Calculated properties

Crystal, Space group, System, Theory, Remark, Result, observed
Zn3SeTe2, P3m1, -, PET-OMat-S (machine-learned potential), -, arithmetic mean of the Voigt and Reuss shear moduli 21.98 GPa; E_VRH 56.66 GPa; elastic stiffness coefficient c11 78.98 GPa; elastic stiffness coefficient c12 30.07 GPa; elastic stiffness coefficient c13 24.11 GPa; elastic stiffness coefficient c33 87.99 GPa, -
rhombohedral CsKClI, "R3m, no. 160", -, HSE06@PBE, -, theoretical energy gap 4.71 eV, -
Au5Sn, R32, -0.75% biaxial strain in the (0001) plane, DFT (r2SCAN), "doubtful: the k-mesh, or the interpolation on it, may be too coarse", mean atomic volume 18.3 Å³ per atom, unstrained Au5Sn (R32): volume 17.88 Å³/atom (diffraction)
monoclinic Mg3CdZn2O6, "Cm, no. 8", -, PBE0@PBE, -, theoretical minimum direct band gap 3.643 eV, -
cubic Na2O (sodium oxide), "Pn-3m, no. 224", in the Ag2O lattice, DFT (PBE), -, average nearest-neighbour interatomic distance 2.085 angstrom; mean bond length between the Na site and its 2 nearest neighbours 2.085 angstrom, -
rhombohedral CSi3, "R3m, no. 160", -, DFT (PBE), -, theoretical energy gap 0.00 eV, -
rhombohedral Cd2SnSiO6, "R3, no. 146", "(10-10) biaxial strain, ε = -2.4%", DFT (PBEsol), -, mean atomic volume 11.4 Å³ per atom, -
c-hafnia, -, -, HSE06@PBE, -, theoretical minimum direct band gap 5.636 eV, "HfO2 (monoclinic, P21/c): smallest direct gap 5.61 eV (powder, 300 K, diffuse reflectance)"
NiAs2O6, P-31m, -, DFT (LDA), -, highest spin moment of any atom 1.581 Bohr magnetons, ordered moment 2.11 μB (for Ni)
hexagonal Mg2MoN2Cl, "P-6m2, no. 187", -, DFT (PBEsol), -, mean atomic volume 13.0 Å³ per atom, -
B4 zinc oxide, -, uniaxial strain ε = +2.4% along [0001], HSEsol, -, theoretical energy gap 2.23 eV, "unstrained ZnO (wurtzite, P63mc): band gap 3.4 eV (300 K)"
MoReS4, -, 2D slab, DFT (r2SCAN), -, work function 4.63 eV, -
tetragonal Ti2CN, "P4/mmm, no. 123", "(001) biaxial strain, ε = +1%", LDA (VWN), -, N(EF) 0.324 states/eV per atom; Fermi velocity averaged over the Fermi surface 5.914 10⁵ m/s, -
orthorhombic HfWO5, "Pmn21, no. 31", at 4 gigapascals, DFT (PBE), -, mean atomic volume 14.2 Å³ per atom, -
rhombohedral Na2HCl, "R-3m, no. 166", "(0001) biaxial strain, ε = +2%", DFT (PBEsol), -, strain energy Es 1.987 meV atom⁻¹; half-trace of the in-plane stress tensor (compression negative) 0.910 GPa, -
orthorhombic Sr2NiF6, "Cmce, no. 64", -, PBE+U, -, ΔHf -3.55 eV atom⁻¹, -